Calculated properties

Q: What does PBEsol give for the (10-10) surface of wurtzite AlAs [P63mc] (10.4 Å film)?
A: The ionization potential is 5.38 eV.
Measurements on AlAs (F-43m) find an ionisation energy of 6 eV.

Q: What does PBEsol+D3(BJ) give for alpha-AlNaO<sub>2</sub> (11-20) (4.3 Å thick layer)?
A: The ionization potential is 4.65 eV.

Q: What does PBE+D3(BJ) give for a sheet of AgF2 [P21/c] (2 layers)?
A: The ionization potential is 7.07 eV.

Q: What does HSE06@PBE give for a two-dimensional crystal of BiSbTe<sub>3</sub> [P2/m, No. 10] (2-layer stack)?
A: The ionization potential is 4.87 eV.

Task: estimate the LDA result for the (100) surface of SiO2 [I41/amd] (5.3 Å film).
Answer: ionization potential 7.11 eV
As measured, SiO2 (amorphous) has an ionisation energy of 9.4 eV.

Q: What does revTPSS give for a two-dimensional crystal of MoWSe<sub>4</sub> [Pmma, No. 51] (2-layer stack)?
A: The ionization potential is 5.08 eV.

Task: estimate the PBEsol result for InSc<sub>2</sub>YN<sub>4</sub> (100) [I-4m2, No. 119] (11.5 Å thick layer).
Answer: ionization potential 3.76 eV

Task: estimate the rev-vdW-DF2 result for a two-dimensional crystal of W<sub>2</sub>Se<sub>3</sub>S [Cm, No. 8] (2-layer stack) (remark: doubtful).
Answer: ionization potential 5.30 eV

Q: What does PBEsol give for Ga<sub>2</sub>GeSiO<sub>7</sub> (010) [Cm, No. 8] (12.4 Å thick layer)?
A: The ionization potential is 7.66 eV.

Q: What does PBE give for the (11-20) surface of Al3As2Sb [P3m1] (4.1 Å film)?
A: The ionization potential is 5.31 eV.

Task: estimate the r2SCAN result for RbCsFCl (110) [P4mm, No. 99] (9.5 Å thick layer).
Answer: ionization potential 5.95 eV

Q: What does LDA give for a two-dimensional crystal of alpha-SnSe [Pnma, No. 62] (2-layer stack)?
A: The ionization potential is 4.60 eV.
Experimentally, SnSe (orthorhombic (GeS-type, Pnma)) has an ionisation energy of 4.92 eV ((100) face, XPS secondary cut-off).

Task: estimate the HSE06 result for marcasite-type FeSe<sub>2</sub> (010) [Pnnm, No. 58] (14.5 Å thick layer) (remark: doubtful).
Answer: ionization potential 5.51 eV

Q: What does LDA give for a two-dimensional crystal of Mo<sub>2</sub>S<sub>3</sub>Te [P2<sub>1</sub>/m, No. 11] (1 layer thick) (remark: doubtful)?
A: The ionization potential is 5.13 eV.

Task: estimate the r2SCAN result for TiCs<sub>2</sub>BrICl<sub>4</sub> (100) [I4mm, No. 107] (11.1 Å thick layer).
Answer: ionization potential 6.40 eV

Q: What does LDA give for t-HfO<sub>2</sub> (100) (9.0 Å thick layer)?
A: The ionization potential is 5.32 eV.

Q: What does PBEsol give for TaNaO<sub>3</sub> (11-20) [R3c, No. 161] (5.5 Å thick layer)?
A: The ionization potential is 5.76 eV.

Q: What does PBE give for the (11-20) surface of Pb2SeTe [R-3m] (8.9 Å film)?
A: The ionization potential is 4.70 eV.

Task: estimate the r2SCAN result for Sn<sub>3</sub>HfO<sub>8</sub> (010) [Cmmm, No. 65] (6.9 Å thick layer).
Answer: ionization potential 8.00 eV

Q: What does LDA give for the (100) surface of Cu3In2AlO6 [C2/m] (14.3 Å film)?
A: The ionization potential is 6.11 eV.

Task: estimate the PBE+D3(BJ) result for a two-dimensional crystal of Sb<sub>2</sub>Se<sub>2</sub>Te [R3m, No. 160] (1 layer thick) (remark: doubtful).
Answer: ionization potential 4.91 eV

Q: What does PBEsol give for beta-NaS (11-20) (11.2 Å thick layer)?
A: The ionization potential is 4.10 eV.

Q: What does r2SCAN give for a thin (111)-oriented layer of CdF<sub>2</sub> (approx. thickness 10 Å, Br instead of the outermost F)?
A: The ionization potential is 7.54 eV.

Q: What does PBE give for a sheet of NiPSeS2 (remark: not the ground state)?
A: The ionization potential is 5.11 eV.